{"compound": "MgZn2-type Mo2Ni3Si(10-10) surface", "method": "DFT (r2SCAN)", "work function [eV]": 4.6}
{"compound": "orthorhombic V4SiC2(1 3 0) surface", "space_group": "Cmcm, #63", "method": "DFT (r2SCAN)", "surface energy per unit area [J/m²]": 2.0}
{"compound": "3R-NbSe2", "method": "r2SCAN+rVV10", "average volume per atom [Å³/atom]": 23, "experiment": "volume 21.62 Å³/atom (diffraction)"}
{"compound": "orthorhombic Dy2O2(CO3)", "space_group": "Cmcm, #63", "method": "DFT (r2SCAN)", "shear modulus [GPa]": 60, "E-modulus [GPa]": 158}
{"compound": "tetragonal DyAgTe2", "space_group": "P-42_1m, #113", "method": "DFT (r2SCAN)", "shear modulus [GPa]": 23, "E-modulus [GPa]": 58}
{"compound": "ferberite (FeWO4)", "space_group": "P2/c", "method": "DFT (r2SCAN)", "formation energy per atom [eV/atom]": -2.0, "experiment": "formation enthalpy -274.1 kcal/mol, or -1.981 eV/atom (ferberite)"}
{"compound": "orthorhombic Ca3PtBi2", "space_group": "Pnma, #62", "method": "DFT (r2SCAN)", "total magnetic moment per atom [μB per atom]": 0.0}
{"compound": "orthorhombic Si2N3H", "space_group": "Cmc2_1, #36", "method": "r2SCAN+rVV10", "total magnetic moment per atom [μB per atom]": 0.0}